DFT results

formula	space group	system	functional	remark	average volume per atom [A^3/atom]	experimental value
tetragonal BTO	P4mm, #99	-	PBEsol	-	12.8	volume 12.86 Å³/atom (diffraction)
La2Y2Si3	P-6m2	at 4.5 GPa	PBE	-	29.1	-
β-LiAl	Fd-3m	-	SevenNet-l3i5 (machine-learned potential)	-	16.0	-
NiCoGe2	Pmn21, #31	+2% biaxial strain in the (001) plane	PBE	-	13.7	-
layered hexagonal aluminum nitride	-	started as P63/mmc	PET-OMAD-S+D3(BJ) (machine-learned potential)	-	9.6	AlN (P63mc): volume 10.43 Å³/atom (diffraction)
ZrSiC2	R3m	at 7.5 GPa	PBEsol	-	12.6	-
L11 CoPt	-	-	PBE	not the ground state	13.6	CoPt (P4/mmm): volume 13.34 Å³/atom (diffraction)
Fe6ZnSn	P2/m	-	LDA	-	12.3	-